Calculated properties

With DFT (PBEsol), we obtain for InGa3AlP5 (space group Imm2) a hole effective mass m_h* harmonically averaged over directions of 0.232 m₀, a G_VRH of 45.92 GPa, a VRH-averaged elastic modulus E of 115.9 GPa, a Poisson's ratio (Hill) of 0.262 and an estimated Vickers hardness (empirical correlation) of 6.933 GPa. With r2SCAN meta-GGA, we obtain for SrInBi (space group P3m1) a lowest Γ-point phonon frequency excluding acoustic modes (imaginary reported as negative) of 89.27 cm-1, an orientation-averaged phonon thermal conductivity at 300 K of 2.544 W/m·K, a lattice thermal conductivity perpendicular to the c axis at 300 K of 2.701 W/m·K, a c-axis component of the lattice thermal conductivity tensor at 300 K of 2.232 W/m·K and an isotropic average of the lattice thermal conductivity tensor at 300 K in the absence of isotopic disorder of 2.546 W/m·K. With LAK, we obtain for Co2HfSi2 (space group I4/mmm) (+2.4% shear strain between [100] and [001]) an average DOS within approximately ±0.2 eV of the Fermi level of 0.387 states/eV per atom. Calculations on beryllium (space group P63/mmc, hexagonal) with DFT (PBEsol) yield a basal-plane resistivity due to electron-phonon scattering at 300 K of 3.368 uOhm cm, a phonon contribution to the c-axis resistivity at 300 K of 4.341 uOhm cm, an electron-phonon interaction constant lambda of 0.175 and an electron mean free path at 300 K of 57.95 nm. As measured, Be (P63/mmc) has a resistivity of 3.38 μΩ cm (single crystal, in the basal plane, 300 K, total resistivity, 99.9+% pure), a resistivity of 4.19 μΩ cm (along c, 293 K, critical evaluation of published data) and an electron–phonon coupling constant of 0.23 (by McMillan's formula).